crystal & space group & case & method & calculated energy gap [eV] & observed \\
\hline
CoNiGeSi & #6 & -2.4% uniaxial strain parallel to [100] & RPBE & 0.00 & - \\
delta′-dititanium nitride & - & pressurized to 7.5 GPa & PBE & 0.00 & - \\
cubic lanthanum aluminate & - & +2% uniaxial strain parallel to [110] & GW (G0W0 from PBE) & 4.46 & unstrained LaAlO3 (perovskite): band gap 5.6 eV (d-state bandgap) \\
CuSn2SbCl8 & #99 & - & HSE06 & 1.27 & - \\
ordered Mg0.5Zn0.5Li3 & #123 & at the lattice parameters of MgAg6Zn & PBEsol & 0.00 & - \\
Na5LiS6 & #38 & - & PBE+D3(BJ) & 0.74 & - \\
HfGeTe4 & #36 & - & HSE06@PBE & 0.65 & optical gap 0.6 eV (assuming an indirect gap, at room temperature, from a Tauc plot of absorption) \\
BaSrCaMgSi2O8 & #156 & +1.5% uniaxial strain parallel to [0001] & PBE0@PBE & 7.12 & - \\
InGa2P3 & #119 & +2.25% (110) biaxial strain, out-of-plane dimension fixed & HSE06@PBE & 1.67 & - \\
Sr2Zr2Ir4Ga & C2/m & - & LDA (VWN) & 0.00 & - \\
Cd2Zn2S3Se & P3m1 & - & GW (G0W0 from PBE) & 1.91 & - \\
BaSrHf2O6 & #123 & under biaxial strain of -3% in the (001) plane & HSE06@PBE & 5.39 & - \\
ordered Ge0.25Si0.75 & #156 & +1.6% uniaxial strain parallel to [0001] & GW (G0W0 from PBE) & 0.89 & - \\
Sc3Y2AlN6 & #156 & - & B3LYP & 2.96 & - \\
YInSi2O7 & #5 & - & HSE06@PBE & 5.50 & - \\
BaB2S4 & #9 & under biaxial strain of +2.4% in the (100) plane & HSE06@PBE & 3.63 & - \\